1. ScPt₂B (scandium platinum boride) (space group P6₂22): r2SCAN meta-GGA volume 15 Å³ per atom
2. ferberite (FeWO₄) (space group P2/c): r2SCAN meta-GGA volume 11 Å³ per atom [lab value: volume = 11.26 Å³/atom (diffraction)]
3. Ga2Si2O7 (space group P-1): r2SCAN meta-GGA volume 11 Å³ per atom
4. intermetallic YScIn (space group P6₃/mmc): r²SCAN+rVV10 volume 26 Å³ per atom
5. Zn₁₆GaAl₁₅O₁₆N₁₆ (space group Cm): r²SCANh volume 11 Å³ per atom
6. Mg7Zn56SnO64 (space group Cm): r2SCAN meta-GGA volume 12 Å³ per atom
7. CaNi₆Si₄ (calcium nickel silicide) (space group P6̄m2): r2SCAN meta-GGA volume 12 Å³ per atom
8. AlSiO₃ (space group P3̄1m): r²SCAN+rVV10 volume 11 Å³ per atom
9. TiNb4Mo3 (space group R-3m): r2SCAN meta-GGA volume 17 Å³ per atom
10. InGaN₂ (indium gallium nitride) (space group Pna2₁): r2SCAN meta-GGA volume 13 Å³ per atom
11. double perovskite LiLa₂RuO₆: r²SCAN+U volume 12 Å³ per atom [lab value: volume = 12.20 Å³/atom (diffraction)]
12. Sr4Ti5Si4O22 (space group C2/m): r2SCAN meta-GGA volume 12 Å³ per atom [lab value: volume = 12.09 Å³/atom (diffraction)]
13. SiSe (space group Pnma): vdW-DF3-opt2 volume 21 Å³ per atom
14. ZrOTe (space group P4/nmm): r²SCAN+rVV10 volume 20 Å³ per atom
15. Ba₂Cu₅Si₄ (barium copper silicide) (space group C2/m): r2SCAN meta-GGA volume 20 Å³ per atom
16. intermetallic Ta₂Nb₂Pd (space group I4/mmm): r2SCAN meta-GGA volume 17 Å³ per atom